Within PBE, tetragonal Mn6 Ni1 Pt1 [P4/mmm] is found to have a net moment of 0.3 μB per atom.

Within PBEsol, orthorhombic Al1 N3 Sc1 Y1 [Imm2] (at 12 GPa) is found to have a lattice constant a of 3.089 Å, a lattice constant b of 4.532 Å, a lattice constant c of 9.283 Å, a density of 5.183 g/cm³, a mean distance to the nearest neighbour of 2.118 Å and a shortest distance from N to its first shell of neighbours of 2.045 Å.

orthorhombic Al3 B8 Mg1 [Pmmm] (+1.2% isotropic strain within the (001) plane) was studied in PBEsol, where its longest distance from B to its first shell of neighbours equals 1.780 Å and its strain normal to the (001) plane equals -0.129 %.

Within PBEsol, tetragonal Cd1 Mg1 Te2 [P4/mmm] is found to have a calculated band gap of 0.0 eV.

Within rev-vdW-DF2, trigonal Mg2 O5 Sb2 [P-3m1] (fixed Mn2Sb2O5 cell) is found to have a calculated band gap of 0.8 eV.

orthorhombic Ge3 N8 Zr3 [Imm2] was studied in PBE, where its mean electron mass equals 0.26 electron masses.

orthorhombic Au1 Sb1 Sn8 [C222] (+1.5% isotropic strain within the (001) plane) was studied in r2SCAN, where its lattice constant a equals 6.609 Å, its lattice constant b equals 12.77 Å, its lattice constant c equals 6.631 Å, its density equals 7.525 g/cm³, its mean distance to the nearest neighbour equals 2.945 Å and its shortest distance from Au to its first shell of neighbours equals 2.886 Å.

orthorhombic Cd1 Cl1 Hg1 P1 [Pmm2] (+1.2% isotropic strain within the (010) plane) was studied in PBE, where its energy relative to the unstrained cell equals 1.040 meV/atom and its mean in-plane stress, positive in tension equals 0.610 GPa.

MnFePd3Ni3 [Pmmm] (+2.4% uniaxial strain along [010], other dimensions held) was studied in PBEsol, where its density of states within about 0.2 eV of the Fermi level equals 0.689 states/eV per atom, its spin polarisation near the Fermi level equals -41.36 %, its largest spin moment on one atom equals 3.698 μB, its energy relative to the unstrained cell equals 5.983 meV/atom and its uniaxial stress, positive in tension equals 6.281 GPa.

trigonal Bi3 Ge1 S7 Sb1 [P3m1] was studied in rVV10, where its volume equals 26 Å³ per atom.

Within r2SCAN, orthorhombic Ag1 O6 Ti2 Y1 [Pmn21] is found to have a calculated band gap of 1.7 eV.

tetragonal N5 Nb4 Ti1 [I4/mmm] was studied in r2SCAN+D3(BJ), where its volume equals 10 Å³ per atom.

Within PBEsol, rhombohedral lanthanum oxide fluoride [R-3m] is found to have a lattice constant a of 4.011 Å, a lattice constant c of 20.05 Å, a density of 6.204 g/cm³, a mean distance to the nearest neighbour of 2.439 Å and a shortest distance from La to another atom of 2.381 Å. Experimentally, it has a = 4.052, c = 20.211 Å (powder X-ray diffraction). Experimentally, LaOF (CaF2 type, Fm-3m) has a density of 6 g/cm³ (X-ray density from lattice constants, X-ray diffraction).

Within vdW-DF2, a sheet of CdI2 (+2% biaxial strain in its plane) is found to have a calculated smallest direct gap of 2.307 eV.

Within PBE+D3(BJ), trigonal Mo2 S7 Se1 Ta2 [P3m1] (+1.5% isotropic strain within the (0001) plane) (remark: doubtful) is found to have a density of states within about 0.4 eV of the Fermi level of 0.330 states/eV per atom.

Within MACE-MPA-0 (machine-learned potential), orthorhombic Hg2 Mg1 O4 Zn1 [Pmmm] (at 8 GPa) is found to have a volume of 12 Å³ per atom.

cubic strontium titanium trioxide [Pm-3m] (fixed SrZrO3 cell) was studied in PBEsol, where its mean distance to the nearest neighbour equals 2.238 Å and its mean distance from the Ti site to its 6 nearest neighbours equals 2.067 Å.

orthorhombic Ca1 I1 P1 Sr1 [Pmm2] (at 3 GPa) was studied in PBEsol, where its lattice constant a equals 4.478 Å, its lattice constant b equals 4.530 Å, its lattice constant c equals 7.324 Å, its density equals 3.192 g/cm³, its mean distance to the nearest neighbour equals 2.769 Å and its shortest distance from I to its first shell of neighbours equals 3.078 Å.

Within PBE+U, tetragonal chromium orthoniobate [I41md] is found to have an energy of formation of -2.7 eV per atom.

Within HSE06@PBE, monoclinic Al1 B3 N4 [Pm] (+1% [100] uniaxial strain) is found to have a calculated smallest direct gap of 5.001 eV.

SiGe [C2/m] (-1.5% biaxial strain in the (100) plane) was studied in GLLB-SC, where its hole mass (harmonic mean over directions) equals 0.159 m_e.

Within PBE, MgCdZnS3 [P3m1] is found to have a mean electron mass of 0.19 electron masses.

Within PBE, Rb2MoO4 [C2/m] is found to have a hole mass (harmonic mean over directions) of 4.152 m_e.

tetragonal Pb1 Sc1 Y1 [I4/mmm] (-2.25% isotropic strain within the (001) plane) was studied in PET-OMAD-S (machine-learned potential), where its energy relative to the unstrained cell equals 9.928 meV/atom and its mean in-plane stress, positive in tension equals -2.751 GPa.